compound; symmetry; system; measured; method; result
hcp Y; P63/mmc; biaxial ε∥ = +1.5%, (11-20) plane; "unstrained Y (P63/mmc): density 4.47 g/cm³; unstrained Y (hexagonal, P63/mmc): a = 3.65, c = 5.73 Å"; PBEsol; "lattice parameter a 3.630 angstrom; c-axis lattice parameter 5.681 angstrom; crystallographic density Dx 4.610 g/cm³; average nearest-neighbor distance ⟨dNN⟩ 3.521 angstrom; minimum first-shell coordination distance d_min of Y 3.521 angstrom; longest Y bond length in the first coordination shell 3.630 angstrom"
galena (PbS); -; -; a = 5.936 Å (galena), density 7500 kg/m³ (cubic, 299 K); PBEsol; "lattice parameter a 5.902 angstrom; crystallographic density Dx 7.732 g/cm³; average nearest-neighbor distance ⟨dNN⟩ 2.951 angstrom"
TiTa3C4; Pm-3m; -; -; PBEsol; "lattice parameter a 4.409 angstrom; crystallographic density Dx 12.38 g/cm³; average nearest-neighbor distance ⟨dNN⟩ 2.204 angstrom"
GaInScN3; P3m1; biaxial ε∥ = +2.25%, (0001) plane; -; PBEsol; "lattice parameter a 3.234 angstrom; c-axis lattice parameter 7.542 angstrom; crystallographic density Dx 6.598 g/cm³; average nearest-neighbor distance ⟨dNN⟩ 2.230 angstrom; minimum first-shell coordination distance d_min of Ga 2.195 angstrom; longest Ga bond length in the first coordination shell 2.207 angstrom"
L21 InAu2Hf; -; -; a = 6.514 Å (diffraction); PBEsol; "lattice parameter a 6.686 angstrom; crystallographic density Dx 15.28 g/cm³; average nearest-neighbor distance ⟨dNN⟩ 2.895 angstrom"
AlB2; P6/mmm; -; a = 3.01, c = 3.26 Å (AlB2 type), density 3.17 g/cm³ (theoretical density); PBEsol; "lattice parameter a 3.001 angstrom; c-axis lattice parameter 3.265 angstrom; crystallographic density Dx 3.169 g/cm³; average nearest-neighbor distance ⟨dNN⟩ 1.949 angstrom; average nearest-neighbor distance around Al (CN = 12) 2.381 angstrom"
half-Heusler NiYSb; -; at a pressure of 2 GPa; NiYSb (F-43m) at ambient pressure: a = 6.312 Å (diffraction); PBEsol; "lattice parameter a 6.232 angstrom; crystallographic density Dx 7.393 g/cm³; average nearest-neighbor distance ⟨dNN⟩ 2.698 angstrom; minimum first-shell coordination distance d_min of Ni 2.698 angstrom; longest Ni bond length in the first coordination shell 2.698 angstrom; ΔV/V -1.847 %"
Ta2NbN3; R32; +2.4% biaxial strain in the (0001) plane; -; r2SCAN; "lattice parameter a 5.223 angstrom; c-axis lattice parameter 8.587 angstrom; crystallographic density Dx 12.20 g/cm³; average nearest-neighbor distance ⟨dNN⟩ 2.246 angstrom; minimum first-shell coordination distance d_min of N 2.243 angstrom; longest N bond length in the first coordination shell 2.261 angstrom"
α-MoB2; P6/mmm; -; a = 3.05 Å (AlB2 (C32) type, boron-deficient, near 70 at.% B, X-ray diffraction), density 7.8 g/cm³ (hexagonal); r2SCAN; "lattice parameter a 3.019 angstrom; c-axis lattice parameter 3.330 angstrom; crystallographic density Dx 7.431 g/cm³; average nearest-neighbor distance ⟨dNN⟩ 1.965 angstrom"
tetragonal PbTiO3; P4mm; at 8 GPa; "PbTiO3 (P4mm) at ambient pressure: density 7.9 g/cm³ (single crystal); PbTiO3 (tetragonal perovskite, P4mm) at ambient pressure: a = 3.904, c = 4.15 Å (298 K)"; PBEsol; "lattice parameter a 3.859 angstrom; crystallographic density Dx 8.601 g/cm³; average nearest-neighbor distance ⟨dNN⟩ 2.018 angstrom; minimum first-shell coordination distance d_min of Pb 2.566 angstrom; longest Pb bond length in the first coordination shell 2.737 angstrom"
Mg2CaSb2; P-3m1; biaxial ε∥ = -1%, (0001) plane; unstrained Mg2CaSb2 (Al2CaSi2 type, P-3m1): a = 4.66, c = 7.58 Å (X-ray diffraction), density 3.95 g/cm³ (direct density measurement); PBEsol; "lattice parameter a 4.596 angstrom; c-axis lattice parameter 7.513 angstrom; crystallographic density Dx 4.013 g/cm³; average nearest-neighbor distance ⟨dNN⟩ 2.902 angstrom; minimum first-shell coordination distance d_min of Sb 2.824 angstrom; longest Sb bond length in the first coordination shell 3.216 angstrom"
NbSiAs; P4/nmm; -2% biaxial strain in the (001) plane; unstrained NbSiAs (P4/nmm): a = 3.491, c = 7.899 Å; PBEsol; "lattice parameter a 3.405 angstrom; c-axis lattice parameter 7.962 angstrom; crystallographic density Dx 7.048 g/cm³; average nearest-neighbor distance ⟨dNN⟩ 2.563 angstrom; minimum first-shell coordination distance d_min of As 2.642 angstrom; longest As bond length in the first coordination shell 2.976 angstrom"
AlGa2N3; I-4m2; biaxial ε∥ = +1%, (001) plane; -; PBEsol; "lattice parameter a 3.188 angstrom; c-axis lattice parameter 13.20 angstrom; crystallographic density Dx 5.162 g/cm³; average nearest-neighbor distance ⟨dNN⟩ 1.927 angstrom; minimum first-shell coordination distance d_min of Al 1.904 angstrom; longest Al bond length in the first coordination shell 1.904 angstrom"
Ge3Si; P-4m2; -; -; r2SCAN; "lattice parameter a 3.967 angstrom; c-axis lattice parameter 5.600 angstrom; crystallographic density Dx 4.635 g/cm³; average nearest-neighbor distance ⟨dNN⟩ 2.418 angstrom; minimum first-shell coordination distance d_min of Si 2.409 angstrom; longest Si bond length in the first coordination shell 2.409 angstrom"
cubic SnMg2; -; -; a = 6.762 Å (300 K), density 3.53 g/cm³ (298 K); PBEsol; "lattice parameter a 6.746 angstrom; crystallographic density Dx 3.620 g/cm³; average nearest-neighbor distance ⟨dNN⟩ 2.921 angstrom; minimum first-shell coordination distance d_min of Mg 2.921 angstrom; longest Mg bond length in the first coordination shell 2.921 angstrom"
Pd2SrP2; I4/mmm; -; a = 4.234 Å (powder X-ray diffraction); PBEsol; "lattice parameter a 4.204 angstrom; c-axis lattice parameter 9.708 angstrom; crystallographic density Dx 7.015 g/cm³; average nearest-neighbor distance ⟨dNN⟩ 2.521 angstrom"